Simulation summary

We ran PBEsol on CuCo2O4 (copper cobaltite) (space group R3m) (uniaxially strained by +3% along [0001]) and found that its average volume per atom is 9.4 A^3/atom.
We ran PET-OMAD-S (machine-learned potential) on WN (tungsten mononitride) (space group I4/mmm) (+1.2% isotropic strain within the (001) plane) and found that its average volume per atom is 11.7 A^3/atom. In experiments on unstrained WN (P-6m2), the volume is 10.23 Å³/atom (diffraction).
When GeC (germanium carbide) (space group P6_3/mmc) (pressure: 0.5 GPa) is calculated with MACE-MPA-0+D3(BJ) (machine-learned potential), the average volume per atom is 15.0 A^3/atom.
We ran PET-OMat-S (machine-learned potential) on PdSb2Sn (space group R3m) and found that its average volume per atom is 31.5 A^3/atom.
When HfN4Ti2Zr (space group Pmmm) (+1.6% isotropic strain within the (010) plane) is calculated with r²SCAN, the average volume per atom is 11.1 A^3/atom.
When HfO4W (space group Pc) is calculated with PET-MAD-S 1.6 (machine-learned potential), the average volume per atom is 10.9 A^3/atom.
When tetragonal Ba122 is calculated with PET-MAD-S 1.6 (machine-learned potential), the average volume per atom is 19.5 A^3/atom. Experiment gives BaFe2As2 (I4/mmm) a volume of 20.43 Å³/atom (293 K, diffraction).
When F2HIn (space group P4/mmm) is calculated with PBE, the average volume per atom is 16.8 A^3/atom.
We ran r²SCAN on C40 chromium disilicide (-2.25% isotropic strain within the (0001) plane) and found that its average volume per atom is 11.2 A^3/atom. In the lab, unstrained CrSi2 (P6422) shows a volume of 12.02 Å³/atom (diffraction).
We ran PET-OMat-S+D3(BJ) (machine-learned potential) on 4H-tin disulfide (space group P6_3mc) and found that its average volume per atom is 22.7 A^3/atom.
We ran PBEsol on Cd2PbS3 (space group Cc) (uniaxially strained by -3.6% along [010]) and found that its average volume per atom is 27.1 A^3/atom.
We ran PBE on Chevrel phase Mo6FeSe8 (space group R-3) and found that its average volume per atom is 20.2 A^3/atom.
We ran PBEsol on YSc4InN6 (space group Cm) (+2% biaxial strain in the (100) plane) and found that its average volume per atom is 12.3 A^3/atom.
When ScGaN2 (space group R-3m) (-1% biaxial strain in the (0001) plane) is calculated with PBE, the average volume per atom is 10.5 A^3/atom.
We ran PBE on CPTiW (space group P-6m2) and found that its average volume per atom is 12.6 A^3/atom.
We ran PBE on ReVZr (space group Imma) and found that its average volume per atom is 17.1 A^3/atom.
We ran PBE on Heusler AuCuZn2 (space group Fm-3m) (-2% uniaxial strain along [111]) and found that its average volume per atom is 14.5 A^3/atom. When unstrained AuCuZn2 (Fm-3m) is measured, the volume is 14.26 Å³/atom (diffraction).
We ran PBEsol on FeNbO6Pb2 (space group P4/mmm) and found that its average volume per atom is 12.4 A^3/atom.
We ran rigid-ion Morse (force field) on GeO6Si2 (space group C2) (uniaxially strained by +1.5% along [010]) and found that its average volume per atom is 13.9 A^3/atom.
When Cu3Fe5 (space group I4/mmm) is calculated with PBE, the average volume per atom is 11.9 A^3/atom.
We ran PET-OMat-S (machine-learned potential) on MnS2Zn (space group Cm) and found that its average volume per atom is 21.2 A^3/atom.
When MgGa2O4 (magnesium gallate) (space group I4/mmm) is calculated with SevenNet-l3i5 (machine-learned potential), the average volume per atom is 11.0 A^3/atom.
We ran PBEsol on CoO3Zn2 (space group Cm) and found that its average volume per atom is 11.6 A^3/atom.
When AlIn2N8Sc5 (space group P2) is calculated with SevenNet-0 (machine-learned potential), the average volume per atom is 11.5 A^3/atom.
When B2 TiZn (space group Pm-3m) is calculated with PBEsol, the average volume per atom is 14.9 A^3/atom.
When HfPtSe4 (space group P-3m1) is calculated with PBE+D3(BJ), the average volume per atom is 22.4 A^3/atom.
We ran PBE+D3(BJ) on Mo4S3Se3Te2 (space group P3m1) (+1.6% biaxial strain in the (0001) plane) and found that its average volume per atom is 20.2 A^3/atom.
We ran RPBE on HfZrN2 (space group P4/mmm) and found that its average volume per atom is 12.1 A^3/atom.
When 1T-SnSe2 (space group P-3m1) (at 4 GPa) is calculated with PET-OMat-S+D3(BJ) (machine-learned potential), the average volume per atom is 23.1 A^3/atom. When SnSe2 (P-3m1) at ambient pressure is measured, the volume is 25.73 Å³/atom (diffraction).
When L12 Ag3Mg (space group Pm-3m) is calculated with CHGNet 0.3.0 (machine-learned potential), the average volume per atom is 18.1 A^3/atom. In experiments on it, the volume is 17.34 Å³/atom (diffraction).
When simple cubic silicon (pressure: 10 GPa) is calculated with LDA, the average volume per atom is 14.6 A^3/atom. Experimentally, Si (Fd-3m) at ambient pressure has a volume of 20.02 Å³/atom (diffraction).
When Al6Fe6Y (space group Immm) is calculated with PBE, the average volume per atom is 14.1 A^3/atom.